Simulation summary

As measured, RuSrO3 (orthorhombic perovskite, Pnma) at ambient pressure has a saturation moment per atom of 0.28 μB. We ran HSE06 hybrid DFT on tetragonal RuSrO3 (I4/mcm) (pressurized to 4.5 GPa) and found that its net magnetic moment μ is 0.40 μB/atom. We ran optPBE-vdW on FePd2Au (R-3m) and found that its net magnetic moment μ is 0.91 μB/atom. As measured, unstrained Fe (Im-3m) has a saturation moment per atom of 2.2 μB (bulk). When bcc Fe (Im-3m) (under uniaxial strain of -1.6% in the [111] direction) is calculated with DFT-LDA, the net magnetic moment μ is 2.01 μB/atom. When CrCo2PdN (P4/mmm) (+2.4% uniaxial strain along [001]) is calculated with PBEsol+SOC, the net magnetic moment μ is 0.99 μB/atom. We ran AM05 on Mg4MnCd3S4Te4 (Cm) (+4.5% uniaxial strain along [010]) and found that its net magnetic moment μ is 0.31 μB/atom. When ReTe2Cl12 (P-1) (-1.2% uniaxial strain along [001]) is calculated with r2SCAN-L, the net magnetic moment μ is 0.20 μB/atom. In the lab, NiTlF3 (6H, P63/mmc) shows a saturation moment per atom of 0.084 μB (77 K). We ran r2SCAN+SOC on cubic perovskite NiTlF3 (Pm-3m) (remark: not the ground state) and found that its net magnetic moment μ is 0.40 μB/atom. We ran r2SCAN meta-GGA on TaSn2VO8 (Immm) and found that its net magnetic moment μ is 0.17 μB/atom. We ran PBE+U on CuMn2F6 (P42/mnm) and found that its net magnetic moment μ is 1.00 μB/atom. When GaZnV (P63/mmc) is calculated with PBEsol+D3(BJ)-ATM, the net magnetic moment μ is 0.33 μB/atom. When MnTl12 (Im-3) is calculated with GGA-PBEsol, the net magnetic moment μ is 0.30 μB/atom. We ran TPSS on Au5Mn2 (C2/m) (FM spin arrangement) and found that its net magnetic moment μ is 1.25 μB/atom. We ran HSE06 hybrid DFT on Al7Co5 (Amm2) (under +3% shear between [100] and [010]) (remark: doubtful: the cells may be in different spin or electronic states, so their differences needn't come from the stated change) and found that its net magnetic moment μ is 0.47 μB/atom. When Fe4UB (P6/mmm) is calculated with PBEsol+SOC (remark: doubtful), the net magnetic moment μ is 0.43 μB/atom. When K4IrS4 (C2/m) is calculated with PBEsol+SOC (remark: not the ground state), the net magnetic moment μ is 0.30 μB/atom. We ran GGA-PBEsol on TiMnIr (Imma) (on the lattice of ZrMnIr) and found that its net magnetic moment μ is 0.00 μB/atom. We ran HSE03 on NpBr3 (P63/m) (biaxially strained by +2.4% in the (0001) plane, cell otherwise fixed) and found that its net magnetic moment μ is 1.00 μB/atom. We ran PBEsol+SOC on Au2U (Cmmm) (biaxially strained by +1% in the (001) plane) and found that its net magnetic moment μ is 0.00 μB/atom. We ran HSE06 hybrid DFT on Gd3SbO3 (C2/m) (remark: not the ground state) and found that its net magnetic moment μ is 3.00 μB/atom. We ran SOGGA11 on Sn2ZnNiU2 (P-6m2) and found that its net magnetic moment μ is 0.00 μB/atom. We ran GGA-PBEsol on AlCoFe2Sc2 (C2/m) (biaxially strained by -1% in the (100) plane) and found that its net magnetic moment μ is 0.53 μB/atom. When FeNi5Al2 (I4/mmm) is calculated with r2SCAN meta-GGA, the net magnetic moment μ is 0.52 μB/atom. We ran r2SCAN meta-GGA on Pd8Mn (I4/mmm) (biaxially strained by -1.5% in the (110) plane) and found that its net magnetic moment μ is 0.74 μB/atom. Experiment gives unstrained Nb2CoBa3O9 (P-3m1) a saturation moment per atom of 0.1 μB (powder, in a saturating field, 0.5 K, SQUID magnetometry). We ran AM05 on 1:2 ordered perovskite Nb2CoBa3O9 (under +6.75% shear between [0001] and [11-20]) and found that its net magnetic moment μ is 0.20 μB/atom. We ran HISS on SnVO4 (Pmn21) and found that its net magnetic moment μ is 0.17 μB/atom. When RuTlRbF6 (F-43m) is calculated with r2SCAN meta-GGA, the net magnetic moment μ is 0.22 μB/atom. We ran SCAN on Zn4NiPt5 (P4/mmm) and found that its net magnetic moment μ is 0.14 μB/atom. When NiTi (P31m) (at 4 GPa) is calculated with OFR2, the net magnetic moment μ is 0.18 μB/atom. When a 2D sheet of CoI2 (in the CdI2 lattice) is calculated with MS2, the net magnetic moment μ is 1.00 μB/atom. We ran DFT-LDA on SrCuO2 (Cmcm) (-2% uniaxial strain along [010]) and found that its net magnetic moment μ is 0.00 μB/atom. We ran HSE06 hybrid DFT on CoBaC2O6 (R-3m) (AFM stacking of FM (10-10) layers) and found that its net magnetic moment μ is 0.00 μB/atom. We ran PBEsol+SOC on AlCuZr (Imma) (remark: doubtful: a missing or small moment may come from starting with too little spin, or none) and found that its net magnetic moment μ is 0.00 μB/atom.